First-principles data

Crystal & Space group & Method & Onset of strong absorption (10 per μm) [eV] & Reflectance at 589 nm [%] & Refractive index at 589 nm & Extinction coefficient at 589 nm & Refractive index at 193 nm & Extinction coefficient at 193 nm & experimental value \\
\hline
alpha-carbon monoxide & P213 & r²SCAN+D3(BJ) & 6.415 & 3.093 & 1.427 & 0.000 & 1.925 & 0.146 & CO (P213): refractive index 1.3 (film, at 632.8 nm, 20 K, laser interferometry) \\
SnPtS3Se & Pm & PBE0 & 2.821 & 28.58 & 3.297 & 0.000 & 2.310 & 1.756 & - \\